Calculated properties

1. B<sub>2</sub>Co<sub>2</sub>Th [I4/mmm], wavelength: 633, thickness: 10: r2SCAN yellowness b* 7, chroma C* 7, share of sunlight that a flat surface absorbs 44 %, transmittance of daylight through a film 10 nm thick 24 %, width of the hyperbolic range of photon energy 0.00 eV, contrast of the reflectance between polarisations at 633 nm 6 points
2. HoNa3Cl6 [R3]: r2SCAN largest coupling of a longitudinal thickness vibration 0.1 %, largest longitudinal piezoelectric strain coefficient 2.3 pC/N, largest longitudinal piezoelectric stress coefficient 0.03 C/m², largest transverse coefficient e31,f of a clamped film 0.07 C/m², largest longitudinal piezoelectric voltage coefficient 39.3 mV m/N, largest harvesting figure e31,f²/ε 0.1 GPa
3. SrCaPd2P2 [P-6m2]: r2SCAN calculated band gap 0.00 eV
4. Ca<sub>2</sub>F<sub>2</sub>MnSb<sub>2</sub>Zn [R3m]: r2SCAN density-of-states mass of the electrons 1.07 mₑ, electron mass in the lightest direction 0.95 mₑ, electron mass in the heaviest direction 2.23 mₑ, electrons' distance to the next band at their edge 0.18 eV, density-of-states mass of the holes 1.44 mₑ, hole mass in the lightest direction 0.37 mₑ
5. Au<sub>3</sub>K<sub>3</sub>Sb<sub>2</sub> [R-3m]: HSE06 calculated least direct gap 1.55 eV
6. potassium rhodanide (KSCN) [Cm]: r2SCAN formation energy -0.49 eV/atom [experimental value: KSCN (Pbcm): formation enthalpy = -200.2 kJ/mol (298 K)]
7. La<sub>2</sub>O<sub>6</sub>SnZn [P2<sub>1</sub>/c]: HSE06 calculated band gap 4.70 eV
8. FLuS [Pnma], temperature: 300: Boltzmann equation in PET-MAD, on a structure that the potential relaxed and DFT didn't share of the lattice thermal conductivity that is tunnelling between modes at 300 K by the Boltzmann equation in a learned potential 6 %, share of the heat-carrying phonons' scattering that is by four-phonon collisions at 300 K by the Boltzmann equation in a learned potential 5 %, free path beyond which half of the heat is carried at 300 K by the Boltzmann equation in a learned potential 24.5 nm
9. vacancy-ordered double perovskite cesium chloroplatinate: r²SCAN with spin-orbit coupling spin splitting at the conduction edge in r2SCAN 0.000 meV, spin splitting at the valence edge in r2SCAN 0.000 meV, linear coefficient of the conduction edge's spin splitting in r2SCAN 0.00 eV Å, linear coefficient of the valence edge's spin splitting in r2SCAN 0.00 eV Å, valley splitting of the valence edge in r2SCAN 0.000 meV
10. Cu<sub>8</sub>Mg<sub>11</sub>Sb<sub>6</sub>Sn<sub>5</sub> [C2], wavelength: 555, thickness: 10: r²SCAN, for the best-conducting or the mean polarisation (remark: above a zero of ε1 at 1.78 eV that is too damped to count) energy of the lowest plasmon for the best-conducting or the mean polarisation 15.12 eV
11. boron nitride (BN) [Imm2]: HSE06 calculated band gap 3.10 eV [experimental value: BN (P63/mmc): optical gap = 5.96 eV (deep-UV photoluminescence)]
12. AsGaTe<sub>2</sub>Zn<sub>2</sub> [Imm2]: r²SCAN+rVV10 density-of-states mass of the electrons 0.10 mₑ, electron mass in the lightest direction 0.10 mₑ, electron mass in the heaviest direction 0.12 mₑ, electrons' distance to the next band at their edge 1.00 eV, density-of-states mass of the holes 0.84 mₑ, hole mass in the lightest direction 0.28 mₑ
13. LaSiH [Cmcm]: phonons alone in r²SCAN, at 300 K mean free path of electrons at 300 K 12.8 nm
14. HgI<sub>2</sub>Li<sub>2</sub>Se [Cmc2<sub>1</sub>]: r²SCAN+rVV10 formation energy -0.98 eV/atom
15. OsThZn [Imma]: r²SCAN+rVV10 volume 18.6 Å³/atom
16. In<sub>2</sub>Te<sub>3</sub>Tl<sub>2</sub> [R-3m]: r2SCAN density 6.47 g/cm³, energy above competing phases 25 meV/atom, cohesive energy 2.66 eV/atom, states at Fermi level 0.04 per eV per atom